CsRbF4 (Cmmm)
functional: DFT-HSE06
atomic volume: 20.8 Å³ per atom

orthorhombic F5 Rb2 Ti1 (Immm)
functional: DFT-r2SCAN
atomic volume: 18.7 Å³ per atom

tetragonal ordered Zn$_{0.2}$Cd$_{0.8}$Se$_{0.8}$S$_{0.2}$ (I$\bar{4}$)
functional: Stillinger-Weber (force field)
atomic volume: 26.1 Å³ per atom

monoclinic Ba1 F1 Sb1 Se2 (P2$_1$/c)
functional: rVV10
atomic volume: 27.7 Å³ per atom
observed: Ba1 F1 Sb1 Se2 (P-1): volume = 26.88 Å³/atom (293 K, diffraction)

orthorhombic Ca2 Hf1 O4 (Pbam)
functional: DFT-HSE06
atomic volume: 13.2 Å³ per atom

tetragonal ordered Hf$_{0.5}$Ti$_{0.5}$O$_2$ (P4/nbm)
functional: DFT-r2SCAN
atomic volume: 10.3 Å³ per atom

tetragonal Al1 Ru4 Ti5 (P4/mmm)
functional: PET-MAD-S 1.6 (machine-learned potential)
atomic volume: 14.8 Å³ per atom

monoclinic C1 Hf2 N4 Si1 Zr6 (C2)
functional: PET-MAD-S 1.6 (machine-learned potential)
atomic volume: 15.2 Å³ per atom

tetragonal Ca1 Ge1 Hg1 (P4/nmm)
functional: SG4
atomic volume: 23.4 Å³ per atom

monoclinic Pt4 Y5 (C2/m)
functional: DFT-r2SCAN
atomic volume: 24.1 Å³ per atom

monoclinic I4 In2 Rb1 Tl1 (P2/m)
functional: DFT-PBEsol
atomic volume: 42.1 Å³ per atom

HfZr3Ir2Ga6 (R3m)
functional: PET-OMat-S (machine-learned potential)
atomic volume: 17.0 Å³ per atom